Computed values

## TaPtS<sub>4</sub> in P2/m, constrained to the TaPtSe<sub>4</sub> lattice
rev-vdW-DF2 results
density of states within about 0.2 eV of the Fermi energy: 0.540 states/eV per atom

## Ru<sub>4</sub>SbP in P4mm, constrained to the Ru<sub>4</sub>AsP lattice
rev-vdW-DF2 results
density of states within about 0.2 eV of the Fermi energy: 0.860 states/eV per atom

## face-centered cubic cobalt, +0.5% uniaxial deformation along [111]
DFT-LDA results
density of states within about 0.2 eV of the Fermi energy: 1.285 states/eV per atom
average Fermi velocity: 3.421 10⁵ m/s
spin polarization near E<sub>F</sub>: -49.66 %
maximum local spin moment: 1.491 μ_B
energy difference ΔE with respect to the unstrained lattice: 0.400 meV/atom
stress along the uniaxial loading direction (positive for tension): 2.348 GPa
measured: Co (cubic close-packed (fcc), nanocrystalline, Fm-3m): ordered moment = 1.8 μB (film, 21.6 nm, for Co, 300 K, SQUID magnetometry)

## CoNiGeSi in P21
DFT-LDA results
density of states within about 0.2 eV of the Fermi energy: 0.428 states/eV per atom

## PtNiAl<sub>3</sub> in P3m1, under an applied pressure of 16 GPa
DFT-LDA results
density of states within about 0.2 eV of the Fermi energy: 0.190 states/eV per atom

## PdCu<sub>5</sub> in C2/m, +0.8% isotropic strain within the (010) plane
GGA-PBE results
density of states within about 0.2 eV of the Fermi energy: 0.315 states/eV per atom
energy difference ΔE with respect to the unstrained lattice: 1.067 meV/atom
mean biaxial stress (tension positive): 1.762 GPa

## FeS3SeW in P3m1, trigonal
DFT-LDA results
density of states within about 0.2 eV of the Fermi energy: 0.527 states/eV per atom
spin polarization near E<sub>F</sub>: -42.01 %
maximum local spin moment: 1.456 μ_B

## TaMoSe4, sheet, on the lattice of TaMoS4
RPBE results
density of states within about 0.2 eV of the Fermi energy: 0.755 states/eV per atom

## Nb<sub>2</sub>CrSi<sub>6</sub> in C222
WC results
density of states within about 0.2 eV of the Fermi energy: 0.422 states/eV per atom

## IrRh in Pmmm
LAK results
density of states within about 0.2 eV of the Fermi energy: 1.072 states/eV per atom

## ZrMoN<sub>2</sub> in P-6m2
DFT-LDA results
density of states within about 0.2 eV of the Fermi energy: 0.270 states/eV per atom
average Fermi velocity: 2.491 10⁵ m/s

## YLaN2 in P4/mmm
DFT-LDA results
remark: doubtful
density of states within about 0.2 eV of the Fermi energy: 0.110 states/eV per atom

## V3Co in Pm-3n
GGA-PBE results
remark: doubtful
density of states within about 0.2 eV of the Fermi energy: 0.760 states/eV per atom

## ThPd in Pnma, +1.5% biaxial strain in the (001) plane, other dimensions held
r²SCAN results
density of states within about 0.2 eV of the Fermi energy: 0.839 states/eV per atom
energy difference ΔE with respect to the unstrained lattice: 7.276 meV/atom
mean biaxial stress (tension positive): 3.036 GPa

## ZrTaWN<sub>3</sub> in P3m1
r²SCAN results
density of states within about 0.2 eV of the Fermi energy: 0.432 states/eV per atom

## Pt<sub>2</sub>MnGa in Fm-3m
r²SCAN results
density of states within about 0.2 eV of the Fermi energy: 0.447 states/eV per atom
average Fermi velocity: 7.562 10⁵ m/s
spin polarization near E<sub>F</sub>: -17.59 %
maximum local spin moment: 4.028 μ_B